Calculated properties

PBEsol gives the hexagonal gadolinium chloride (0001) surface (thickness t = 6.1 Å) a mean nearest-neighbor separation of 2.680 Å, a distance between the top and bottom atomic planes of the slab of 4.488 Å and a shortest nearest-neighbor distance of 2.628 Å. HSE06@PBE gives monoclinic ZrO2 (P21/c) a computed largest gap near EF of 5.543 eV and a computed E_LUMO − E_HOMO of 5.543 eV. When ZrO2 (P21/c) is measured, the band gap is 5.83 eV (monoclinic, direct). PBEsol predicts that the Sn4Pt (001) surface (Ccce) (thickness t = 9.6 Å) has a work function Φ of 4.42 eV. Experimentally, Sn4Pt (orthorhombic Sn4Pt, Ccce) has a work function of 4.7 eV (film, (010) face, photoemission secondary electron cut-off). LDA predicts that Si2CGe (Cm) (remark: doubtful: it includes the strain energy of another functional's geometry) has an E_form of 0.17 eV/atom. PBE predicts that ZrHf3O8 (Pmm2) has a unit-cell parameter a of 3.598 Å, a cell parameter along the b axis of 7.193 Å and a c of 5.242 Å. PBEsol predicts that Mg3ZnSn2Si2O12 (R3) has a calculated density of 5.139 g/cm3, a mean nearest-neighbor separation of 1.882 Å, a unit-cell parameter a of 5.056 Å, a c of 27.32 Å, an average bond length from Zn to its 3 closest atoms of 1.988 Å and an average bond length from Mg to its 3 closest atoms of 2.044 Å. PBEsol gives the (101) surface of Zr2Ni (I4/mcm) (6.0 Å film) a surface energy σ of 1.97 J m⁻². LDA predicts that a 2D form of Ni2P2As3F3 (Cm) (1 ML) has a computed bandgap of 0.00 eV. PBEsol gives a neutral B interstitial in La4Sb3 (I-43d) (28-atom cell, La-rich) a formation energy E_f of 1.47 eV. PBE+U predicts that the rutile vanadium dioxide (001) surface (P4_2/mnm) (thickness t = 5.6 Å) has a highest spin magnetic moment among all atomic sites of 1.041 μB. LDA predicts that the (101) face of Hf2Si (dihafnium silicide) (I4/mcm) (thickness t = 4.0 Å) has a mean nearest-neighbor separation of 2.676 Å, a distance between the top and bottom atomic planes of the slab of 2.462 Å and a shortest nearest-neighbor distance of 2.619 Å. PBE predicts that the Al4RuMo (100) surface (Cmmm) (thickness t = 6.8 Å) has a mean nearest-neighbor separation of 2.622 Å, a distance between the top and bottom atomic planes of the slab of 4.677 Å and a shortest nearest-neighbor distance of 2.501 Å. PBE gives HfMoCN (P3m1) a lowest ω_opt(Γ) (< 0 if imaginary) of 135.2 cm-1. mBJ predicts that a neutral N interstitial in Y3Al2InN6 (P31m) (36-atom cell) has a net spin magnetisation per cell of 1 μB and a highest spin magnetic moment among all atomic sites of 0.419 μB. PBE gives C (Fd-3m) a unit-cell parameter a of 3.573 Å. In experiments on it, a = 3.567 Å (diamond, natural diamond). PET-OMAD-S (machine-learned potential) gives Nb3Ta3P2N4 (P1) a cell volume per atom of 12.4 Å3/atom. PBEsol predicts that the neutral hydrogen interstitial (H_{i}) in SiO2 (silica) (P1) (periodic cell with 24 atoms) (remark: doubtful) has a highest spin magnetic moment among all atomic sites of 0.371 μB. PBEsol predicts that the (10-10) face of NbC (niobium carbide) (P6_3/mmc) (thickness t = 5.4 Å) has a surface energy σ of 2.77 J m⁻². In the lab, NbC (Fm-3m) shows a mean surface energy of 2.35 J/m². PBE predicts that a neutral indium antisite on the arsenic site (In_{As}) in InAs (indium arsenide) (Imm2) (+2.25% biaxial (110) strain, 32-atom supercell, As-rich conditions) (remark: doubtful) has a formation energy E_f of 2.23 eV. LDA gives copper at a substitutional site (Cu_{Au}) in Au (gold) (Fm-3m) (1 out of 27) a substitutional energy of 0.00 eV. PBE predicts that CaSrSi (Pnma) has a unit-cell parameter a of 8.097 Å, a cell parameter along the b axis of 4.939 Å, a c of 9.134 Å, a calculated density of 2.833 g/cm3, a mean nearest-neighbor separation of 3.120 Å and a shortest nearest-neighbor distance of 3.044 Å. When it is measured, a = 8.108, b = 4.944, c = 9.17 Å (single crystal, single-crystal X-ray diffraction, on the paper's own axes). PBE predicts that the NiPtCo (010) surface (Imm2) (thickness t = 7.3 Å) has a surface energy σ of 2.22 J m⁻². PBE0@PBE predicts that SiGe (R-3m) has a computed bandgap of 1.51 eV. In experiments on Si0.5Ge0.5 (alloy, amorphous), the optical gap is 1.43 eV (film, hydrogenated a-Si,Ge:H, about 50 at.% Ge, magnetron sputtered, Tauc plot). LDA (VWN) gives the (110) surface of rock-salt ZrN (Fm-3m) (6.5 Å film) (remark: doubtful: it includes the strain energy of another functional's geometry) a surface energy σ of 3.10 J m⁻². SevenNet-0 (machine-learned potential) predicts that the Ga3SbS4 (100) surface (I4/mmm) (thickness t = 11.0 Å) has a surface energy σ of -0.12 J m⁻². HSE06 predicts that Ge2BiSbTe5 (Cm) has a computed Eg^dir of 0.338 eV. PBE gives Ru3Rh (Cmcm) a unit-cell parameter a of 5.442 Å, a cell parameter along the b axis of 9.439 Å, a c of 4.302 Å, a calculated density of 12.21 g/cm3, a mean nearest-neighbor separation of 2.661 Å and a shortest nearest-neighbor distance of 2.656 Å. LDA gives the TiZrGe2 (11-20) surface (R-3m) (thickness t = 7.6 Å) (remark: doubtful: it includes the strain energy of another functional's geometry) a surface energy σ of 2.10 J m⁻². PBEsol gives Si2GeSn (Cm) a density of states within about 0.4 eV of the Fermi energy of 0.119 states/eV per atom. HSE06@PBE predicts that the (001) surface of HfGeO4 (I41/a) (8.0 Å film) has a computed Eg^dir of 5.482 eV. r²SCAN gives substitutional chlorine on the selenium site (Cl_{Se}) in Sn2S3Se (Imm2) (1 out of 4) a substitutional energy of -0.47 eV. optB88-vdW predicts that a 2D form of 2H-tantalum disulfide (1 ML) has a work function Φ of 6.17 eV. When TaS2 (P63/mmc) is measured, the work function is 5.6 eV.